DFT results

crystal  symmetry  system  method  result  experimental value
silicon diselenide (SiSe2)  I-42d, No. 122  -  DFT-PBEsol  volume per atom 25.4 Å^3/atom  SiSe2 (Ibam): volume = 28.28 Å³/atom (diffraction)
InAgAt4  I-4, No. 82  under biaxial strain of +1.6% in the (001) plane  DFT-PBEsol  frequency of the lowest Γ-point optical mode (negative values denote imaginary frequencies) 19.37 cm-1  -
PtBaSeO6  P312, No. 149  at the lattice parameters of BaPtTeO6  DFT-r2SCAN  average nearest-neighbor distance 1.972 Å; ⟨dNN⟩ (Se site, 6-fold coordination) 1.852 Å  -
LaLiTe2  R-3m, No. 166  -  PBEsol+D3  direction-averaged hole mass mh (harmonic mean) 0.482 m0  -
HfReS2Te2  P3m1  -  rVV10  volume per atom 24.4 Å^3/atom  -
AlPSSe3  P1, No. 1  -  DFT-r2SCAN  cell parameter a 5.799 Å; cell parameter along the b axis 5.892 Å; unit cell dimension c 6.087 Å; theoretical density 3.502 g/cm3; average nearest-neighbor distance 2.178 Å  -
MgTi4C2P  P-6m2, No. 187  -  DFT-r2SCAN  theoretical density 3.982 g/cm3; average nearest-neighbor distance 2.305 Å; cell parameter a 3.139 Å; unit cell dimension c 13.23 Å; ⟨dNN⟩ (Mg site, 12-fold coordination) 3.158 Å  -
SrLa2YRu  P4/mmm  -  HISS+SOC  electronic DOS in a window of about ±0.2 eV centered on the Fermi energy 0.734 states/eV per atom  -